Compound & Space group & Case & Method & Remark & Result & experimental value \\
\hline
tetragonal ordered Cd$_{0.25}$Hg$_{0.75}$Te & #121 & - & vdW-DF3-opt1 & - & volume 35.2 A^3/atom & - \\
monoclinic copper nickel oxide Cu$_{2}$NiO$_{2}$ & #15 & ↑↑↓↓ spin order & r2SCANh & doubtful: the k-mesh, or the interpolation on it, may be too coarse & total energy relative to the ferromagnetically initialised calculation 8.094 meV per Ni atom & - \\
tetragonal lanthanum hafnium oxide La$_{2}$HfO$_{2}$ & #139 & - & DFT (PBEsol) & - & electronic DOS in a window of about ±0.2 eV centered on the Fermi energy 1.403 states/eV per atom & - \\
rhombohedral aluminum silicide Al$_{6}$Si$_{5}$ & #167 & under uniaxial strain of +1% in the [0001] direction & PET-OMat-S (machine-learned potential) & - & elastic strain energy 0.848 meV/atom; uniaxial stress (+ tensile, − compressive) 1.379 GPa & - \\
hexagonal Hf-Ir-Pd-In compound Hf$_{3}$IrPdIn$_{3}$ & #174 & biaxial ε$_{∥}$ = +1%, (11$\bar{2}$0) plane & PET-OMat-S (machine-learned potential) & - & elastic strain energy 2.103 meV/atom; mean in-plane stress σ$_{∥}$ (positive = tensile) 1.630 GPa & - \\
orthorhombic niobium cobalt boride NbCo$_{4}$B$_{2}$ & #65 & ferromagnetic order & BEEF-vdW & - & magnetic moment per atom 0.39 Bohr magnetons per atom & - \\
trigonal hafnium tin platinum sulfide HfSnPtS$_{6}$ & #162 & - & revPBE0 & doubtful: it includes the strain energy of another functional's geometry & ΔE relative to the P312 configuration -42.65 meV/atom & - \\
Ta5Ru & C2/m & - & WC & - & theoretical E$_{gap}$ 0.00 eV & - \\
tetragonal Nb-Au-Co compound NbAu$_{2}$Co & #123 & - & hybrid DFT (HSE06) & doubtful: the cell isn't fully relaxed & volume 16.7 A^3/atom & - \\
orthorhombic RbCN & #59 & at the lattice parameters of KCN & DD-r2SCANH & - & theoretical E$_{gap}$ 9.29 eV & - \\
triclinic Mg$_{2}$CoAs$_{2}$O$_{8}$ & #2 & - & hybrid DFT (HSE06) & - & magnetic moment per atom 0.23 Bohr magnetons per atom & - \\
orthorhombic CrAsSiO & #51 & - & DFT (PBEsol) & - & length of lattice vector a 5.304 Å; lattice parameter b 3.728 Å; lattice constant c 5.443 Å; ρ 5.277 g/cm³; ⟨d$_{NN}$⟩ 2.066 Å & - \\
orthorhombic aluminum selenide (Al$_{2}$Se$_{3}$) & #33 & under uniaxial strain of +1.6% in the [100] direction & hybrid DFT (HSE06) & - & theoretical E$_{gap}$ 1.81 eV & unstrained Al2Se3 (wurtzite, P63mc): band gap = 3.1 eV (298 K) \\
monoclinic barium bismuth tantalum oxide Ba$_{2}$BiTaO$_{6}$ & #12 & - & CAM-B3LYP & - & theoretical minimum direct band gap 6.508 eV; median optical transition energy 11.54 eV & Ba2BiTaO6 (R-3): band gap = 3.2 eV (film, 40 nm, optical absorption) \\
L10 NiPt & #123 & [001], [100] shear strain component = +3% & hybrid DFT (HSE06) & doubtful: the cells may be in different spin or electronic states, so their differences needn't come from the stated change & magnetic moment per atom 0.78 Bohr magnetons per atom & unstrained Ni0.5Pt0.5 (alloy, Fm-3m): saturation moment per atom = 0.22 μB (average moment per atom) \\
tetragonal Nb-Cr compound Nb$_{5}$Cr & #123 & - & MACE-MPA-0 (machine-learned potential) & - & volume 17.1 A^3/atom & - \\